{"formula": "Zn2Ge2P3Sb", "sg": "C2", "case": "-3.6% uniaxial strain along [010], other dimensions held", "xc": "GLLB-SC", "computed minimum vertical band gap [eV]": 1.259}
{"formula": "Ge2 Pd2 Y1", "sg": "I4/mmm, #139", "xc": "DFT (PBEsol)", "volume [A^3/atom]": 17.8}
{"formula": "Br6 Cs1 Sb1 Sn1", "sg": "P312, #149", "xc": "MACE-MPA-0 (machine-learned potential)", "remark": "without LO-TO splitting", "top zone-centre optical mode [1/cm]": 179}
{"formula": "MgCu2ZnGa2", "sg": "P-3m1", "xc": "PET-MAD-S 1.6 (machine-learned potential)", "min. optical phonon freq. at Γ (imag. as negative) [1/cm]": 65.54}
{"formula": "ordered Cd0.5Hg0.5O", "sg": "P63/mmc, #194", "xc": "MACE-MPA-0 (machine-learned potential)", "volume [A^3/atom]": 17.3, "observed": "Cd0.5Hg0.5O (C2/m): volume 15.04 Å³/atom (diffraction)"}
{"formula": "Te1 Zn1", "sg": "P63/mmc, #194", "xc": "LDA+SOC", "density of electronic states g(E) within roughly 0.2 eV on either side of the Fermi level [states/eV per atom]": 0.278, "mean Fermi speed [10⁵ m/s]": 5.780}
{"formula": "ordered CSi0.5Ge1.5", "sg": "Imm2, #44", "xc": "DFT (PBEsol)", "formation energy [eV/atom]": 0.80}
{"formula": "Al3 Pt1 Rh2", "sg": "P4/mmm, #123", "xc": "PET-OMAD-S (machine-learned potential)", "formation energy [eV/atom]": -1.04}
{"formula": "rock-salt BaO", "sg": "Fm-3m", "xc": "DSH", "computed energy band gap [eV]": 4.72, "observed": "band gap 3.8 eV (cubic, 300 K)"}
{"formula": "Au5 Sc1", "sg": "P4/mmm, #123", "xc": "MS2", "volume [A^3/atom]": 17.6}
{"formula": "ordered CdS0.2Se0.4Te0.4", "sg": "R3m, #160", "case": "constrained to the Hg5SSe2Te2 lattice", "xc": "DFT (PBEsol)", "avg. NN distance rNN [Å]": 2.653, "Cd-site bond length averaged over the 4 nearest neighbours [Å]": 2.704}
{"formula": "Hf2 S6 Ti1", "sg": "P-3m1, #164", "case": "-1% equibiaxial strain in (0001)", "xc": "rVV10", "elastic strain energy [meV per atom]": 2.229, "average in-plane normal stress (+ tensile, − compressive) [GPa]": -1.671}
{"formula": "LuInSe2", "sg": "R3m", "xc": "r2SCAN+rVV10+SOC", "formation energy [eV/atom]": -1.42}
{"formula": "Ir1 Ru1 Sc2", "sg": "P4/mmm, #123", "xc": "PET-OMAD-S (machine-learned potential)", "stiffness matrix element C44 [GPa]": 58.77, "Hill-averaged Poisson ratio": 0.306, "isotropic aggregate VP [km/s]": 4.942, "polycrystalline transverse sound velocity [km/s]": 2.615, "ΘD (elastic) [K]": 345.5}
{"formula": "Ag1 Cu1 Ga2", "sg": "Pmm2, #25", "xc": "PET-OMAD-S (machine-learned potential)", "formation energy [eV/atom]": 0.01}
{"formula": "Au1 C4 N4 Rb3", "sg": "R3c, #161", "xc": "hybrid DFT (HSE06)", "remark": "doubtful: the cell isn't fully relaxed", "computed energy band gap [eV]": 5.68}